compound & space group & system & lab value & method & remark & result \\
\hline
AlMn & P4/mmm, tetragonal & (001) in-plane biaxial strain of +1.2% & unstrained AlMn (τ, P4/mmm): ordered moment 1.94 μB (for Mn) & WC & not the ground state & DOS near E_F (about ±0.4 eV) 1.445 states/eV per atom; largest single-site spin moment (m_max) 1.646 μB \\
Na6Si2O7 & P2/c & - & - & r2SCAN & - & V/N 12.9 A^3/atom \\
Mg2GeSe4 & Fd-3m, cubic & - & Mg2GeSe4 (orthorhombic, Pnma): band gap 2.02 eV (single crystal) & LC-ωPBE & - & calculated direct gap E_g,dir 5.054 eV \\
Sr2Ti2SnO8 & C2/m, monoclinic & at the lattice parameters of Ca2Ti2SnO8 & - & r2SCAN & - & calculated direct gap E_g,dir 3.482 eV \\
VPd7 & Fm-3m, cubic & - & - & MACE-MPA-0 (machine-learned potential) & - & V/N 15.2 A^3/atom \\
SnGeSi4N8 & Pm, monoclinic & uniaxial strain ∥ [100]: -1% & - & GFN1-xTB (tight binding) & - & hole effective mass m_h* harmonically averaged over directions 2.478 m0; energy relative to the unstrained structure 0.663 meV/atom; uniaxial normal stress (compression negative) -1.801 GPa \\
AlB2-type ZrB2 & P6/mmm & -1% uniaxial strain along [0001] & unstrained ZrB2 (P6/mmm): volume 10.18 Å³/atom (diffraction) & PBEsol & - & V/N 10.0 A^3/atom \\
Ga2Al4P5As & Cm, monoclinic & (001) in-plane biaxial strain of +2% & - & r2SCAN & - & electron effective mass m* 0.37 m0 \\
LiCd3Ta2Pd18 & I4mm, tetragonal & - & - & PET-OMAD-S (machine-learned potential) & without LO-TO splitting & top zone-centre optical mode 332 cm-1 \\
ordered HfSe1.75Te0.25 & P3m1, trigonal & at the lattice parameters of Pt4Se7Te & - & r²SCAN+SOC & - & DOS near E_F (about ±0.4 eV) 0.177 states/eV per atom \\
ordered GaAs0.375Sb0.625 & P3m1, trigonal & applied [11-20]–[1-100] shear of +1.5% & - & r2SCAN & - & mean nearest-neighbor separation 2.545 Å; distance from antimony to the closest atom in its first coordination shell 2.603 Å; distance from antimony to the furthest atom in its first coordination sphere 2.673 Å \\
Pd5AuAgIn5 & Cm, monoclinic & - & - & WC & - & DOS near E_F (about ±0.4 eV) 0.381 states/eV per atom \\
WCrPd4 & P4/mmm, tetragonal & at the lattice parameters of WMoPd4 & - & AM05 & - & DOS near E_F (about ±0.2 eV) 0.990 states/eV per atom \\
Sr2TiPtO6 & Fm-3m & - & - & PBEsol & - & V/N 12.0 A^3/atom \\
Zr2Ta3NbN2 & P4mm, tetragonal & - & - & PET-OMat-S (machine-learned potential) & - & formation energy per atom -0.88 eV/atom \\
ordered TiSe1.5Te0.5 & P-6m2, hexagonal & - & - & HSE06+D3(BJ) & doubtful: it includes the strain energy of another functional's geometry & formation energy per atom -1.01 eV/atom \\
NaAlSiO4 & I-4, tetragonal & - & NaAlSiO4 (nepheline, P63): density 2.62 g/cm³ & PBEsol & - & density 2.504 g/cm³; mean nearest-neighbor separation 1.760 Å; length of lattice vector a 5.007 Å; unit-cell edge length c 7.514 Å; mean bond length between the Na site and its 4 nearest neighbours 2.394 Å \\
TiCoSi & F-43m & - & - & LDA & - & V/N 13.6 A^3/atom \\
BaCa2CuSi2O8 & P-3m1 & - & - & SevenNet-0 (machine-learned potential) & without LO-TO splitting & top zone-centre optical mode 971 cm-1 \\
Ta3Nb4Fe & P4/mmm & spins alternating (110) planes & - & OFR2 & - & calculated band-gap energy 0.00 eV \\
alpha-arsenic & - & - & a = 3.76, c = 10.548 Å (α (metallic, rhombohedral), 299 K), density 5.72 g/cm³ (gray, rhombohedral, 293 K) & r²SCAN+D3(BJ) & - & length of lattice vector a 3.757 Å; unit-cell edge length c 10.62 Å; density 5.753 g/cm³; mean nearest-neighbor separation 2.512 Å; distance from arsenic to the closest atom in its first coordination shell 2.512 Å; distance from arsenic to the furthest atom in its first coordination sphere 2.512 Å \\
Ca3V2O6 & R-3c, rhombohedral & - & - & HSE06 & - & total magnetic moment per atom 0.36 μ_B/atom \\
NbVO5 & P4/nmm & -1% uniaxial strain along [001] & - & r2SCAN & doubtful & electron effective mass m* 0.98 m0 \\
In5GaAs3Sb3 & P3m1, trigonal & - & - & LDA & doubtful: it includes the strain energy of another functional's geometry & formation energy per atom -0.11 eV/atom \\
NbIrPb & F-43m & - & - & LDA & - & electron effective mass m* 0.23 m0 \\
Rh4Pt6NiRu & P-1 & - & - & r2SCAN & doubtful & V/N 14.3 A^3/atom \\
Ba2Ag2O2Se & Immm, orthorhombic & - & - & HSE06 & - & calculated band-gap energy 1.08 eV \\
molybdenum diphosphide & Cmc21, orthorhombic & 12 GPa & MoP2 (orthorhombic Cmc21) at ambient pressure: band gap 0 eV (metallic, no gap) & HSE06 & - & calculated band-gap energy 0.00 eV \\
HfNi8 & I4/mmm, tetragonal & - & - & PBEsol & - & DOS near E_F (about ±0.2 eV) 1.315 states/eV per atom; spin polarisation of the electronic states near the Fermi level -46.56 %; largest single-site spin moment (m_max) 0.306 μB \\
CuSn2Sb3 & Cm, monoclinic & - & - & MACE-MPA-0 (machine-learned potential) & - & softest optical mode frequency at q = 0 (negative if unstable) 26.97 cm-1 \\
helium & P63/mmc, hexagonal & 1.5 GPa & - & PET-OMat-S+D3(BJ) (machine-learned potential) & - & stiffness matrix element C11 31.03 GPa; stiffness matrix element C12 46.70 GPa; stiffness matrix element C13 7.64 GPa; stiffness matrix element C33 40.88 GPa; stiffness matrix element C44 2.86 GPa \\
Co3Ni2Cu & C2/m, monoclinic & - & - & SevenNet-0 (machine-learned potential) & without LO-TO splitting & top zone-centre optical mode 253 cm-1 \\